MACE-MPA-0 (machine-learned potential) run on InAlO₃ (space group R3c) finished: bulk modulus = 167 GPa
revPBE run on PtCoO₂ (space group R3̄m), +1.5% biaxial strain in (112̄0), no Poisson relaxation finished: theoretical band gap = 0.00 eV; vs experiment: unstrained PtCoO2 (delafossite 3R, R-3m): band gap = 0 eV (metallic, no gap)
PET-OMat-S (machine-learned potential) run on Fe3B (space group Cmcm) finished: shear modulus (Hill average) = 104.3 GPa, Young's modulus (Hill average) = 258.9 GPa, Poisson's ratio (Hill average) = 0.242, longitudinal speed of sound in a polycrystal = 6.338 km/s, transverse speed of sound in a polycrystal = 3.699 km/s, elastic Debye temperature = 572.4 K; vs experiment: Fe3B (amorphous): Young's modulus = 175.5 GPa (293 K), Poisson's ratio = 0.32 (293 K)
DFT-PBEsol run on Ag₆GeCrS₈ (space group Pm), (010)-plane biaxial strain: +2% finished: longest distance from S to its first shell of neighbours = 2.514 Å, strain normal to the (010) plane = -2.849 %
PBE+D3(BJ) run on HfSn₃S₇Se (space group Pm), uniaxially strained by +2% along [100], zero transverse strain finished: mean distance to the nearest neighbour = 2.573 Å, shortest distance from S to its first shell of neighbours = 2.499 Å, longest distance from S to its first shell of neighbours = 2.735 Å
DFT-PBE run on Hf₂ZrNbO₈ (space group Pmm2), (001)-plane biaxial strain: +1.5% finished: lattice constant a = 3.645 Å, lattice constant b = 3.645 Å, lattice constant c = 10.34 Å, density = 8.088 g/cm³, mean distance to the nearest neighbour = 2.076 Å, shortest distance from Nb to its first shell of neighbours = 2.059 Å
RPBE+SOC run on ZrTa₂C₂Si (space group P3̄m1) finished: theoretical band gap = 0.00 eV
EAM (force field) run on AlCu (space group R3̄m), uniaxial strain ε = -1.2% along [0001] finished: lowest optical phonon at the zone centre (negative if imaginary) = 159.4 cm⁻¹
B3PW91 run on ZnSe, uniaxial strain ε = -2% along [111] finished: theoretical smallest direct gap = 2.474 eV; vs experiment: unstrained ZnSe (zincblende, F-43m): band gap = 2.67 eV
AM05 run on YPt₂Sb₂ (space group I4/mmm) finished: density of states within about 0.2 eV of the Fermi level = 0.349 states/eV per atom
DFT-r2SCAN run on ordered Ga₀.₈Al₀.₂N (space group I4̄m2) finished: lowest optical phonon at the zone centre (negative if imaginary) = 133.8 cm⁻¹, mean electronic relative permittivity = 5.201, long-wavelength refractive index (mean over directions) = 2.281; vs experiment: Ga0.8Al0.2N (alloy, P63mc): electronic permittivity = 4.77 (film, in the basal plane, infrared reflectance fit)
RPBE run on WMoS₂Se₂ (space group R3m), 1 GPa finished: theoretical band gap = 0.58 eV; vs experiment: WMoS2Se2 (alloy, P63/mmc): optical gap = 1.74 eV (nanostructure, UV-Vis absorbance)
DFT (LDA) run on Si (space group Ia-3), +3% biaxial strain in the (001) plane finished: lowest optical phonon at the zone centre (negative if imaginary) = 162.1 cm⁻¹
DFT-r2SCAN run on HfCoSi₂ (space group Pmmm) finished: theoretical band gap = 0.00 eV
PBE+D3(BJ) run on CuAl3 (space group P4/mmm) finished: volume = 14.4 Å³/atom
DFT-PBEsol run on Pb₂HfSnO₆ (space group P4/mmm) (remark: doubtful: it includes the strain energy of another functional's geometry) finished: energy of formation = -1.99 eV/atom
DFT-PBEsol run on Sc2MgSnO6 (space group P-6m2) finished: mean electron mass = 0.63 m_e
MACE-MPA-0 (machine-learned potential) run on cubic HfO2 (space group Fm-3m) finished: bulk modulus = 248 GPa; vs experiment: HfO2 (PbCl2 type, Pnma): bulk modulus = 340 GPa
DFT-PBE run on marcasite-type OsAs₂ finished: shear modulus (Hill average) = 119.1 GPa, Young's modulus (Hill average) = 287.4 GPa
GLLB-SC run on SnF2Br2 (space group Cmmm), +2.4% biaxial strain in the (010) plane (remark: doubtful) finished: hole mass (harmonic mean over directions) = 4.169 m_e
r²SCAN+rVV10 run on Mo₆CoAg (space group Pm3̄), (001)-plane biaxial strain: +1.6% finished: net moment = 0.30 μB/atom
rev-vdW-DF2 run on h-BN (space group P63/mmc), -1.6% uniaxial strain along [11-20] finished: volume = 8.8 Å³/atom; vs experiment: unstrained BN (P63/mmc): volume = 9.04 Å³/atom (diffraction)
DFT (LDA) run on GeBi₂Te₄, freestanding sheet, both in-plane lattice constants changed by +1.6% (remark: doubtful) finished: ionization energy = 5.59 eV
DFT-PBEsol run on MgCd₂ZnS₄ (space group P3m1), (0001)-plane biaxial strain: +0.5% finished: lattice constant a = 4.019 Å, lattice constant c = 13.11 Å, density = 4.009 g/cm³, mean distance to the nearest neighbour = 2.423 Å, shortest distance from S to its first shell of neighbours = 2.321 Å, longest distance from S to its first shell of neighbours = 2.523 Å
PBE+D4 run on Ga₄AlAsPSb₃ (space group Cm) (remark: doubtful: it includes the strain energy of another functional's geometry) finished: energy of formation = -0.19 eV/atom
PBE+D3(BJ) run on MoSbBr (space group P6̄m2) finished: volume = 21.6 Å³/atom
DFT-PBEsol run on MoGeC₂ (space group P3m1), uniaxial strain ε = +3% along [0001] finished: density of states within about 0.2 eV of the Fermi level = 0.432 states/eV per atom, energy relative to the unstrained cell = 11.41 meV/atom, uniaxial stress, positive in tension = 9.964 GPa
WC run on Co₂AgAl (space group P6̄m2) finished: net moment = 0.51 μB/atom
DFT-r2SCAN run on Cu₂ScGaO₄ (space group P3̄m1) finished: elastic constant C33 = 448.4 GPa, elastic constant C44 = 24.88 GPa, Poisson's ratio (Hill average) = 0.348, longitudinal speed of sound in a polycrystal = 6.546 km/s, transverse speed of sound in a polycrystal = 3.161 km/s, elastic Debye temperature = 463.4 K
DFT-PBEsol run on Pb2CaI6 (space group P3m1) (remark: doubtful: it includes the strain energy of another functional's geometry) finished: energy of formation = -1.16 eV/atom
GW (G0W0@PBE) run on AlF3 (space group Pm-3m), -2% biaxial strain in the (001) plane finished: theoretical band gap = 12.64 eV; vs experiment: unstrained AlF3 (R-3c): band gap = 11.0 eV (approximate value)
DFT-PBE run on rock-salt InN (space group Fm3̄m), -2.25% biaxial strain in (001), no Poisson relaxation finished: lowest optical phonon at the zone centre (negative if imaginary) = 225.7 cm⁻¹